| crystal | space group | method | mean atomic volume [Å³/atom] | expt. |
|---|---|---|---|---|
| CsYHgSe3 | Cmcm | r²SCAN | 32.0 | volume 30.65 Å³/atom (153 K, diffraction) |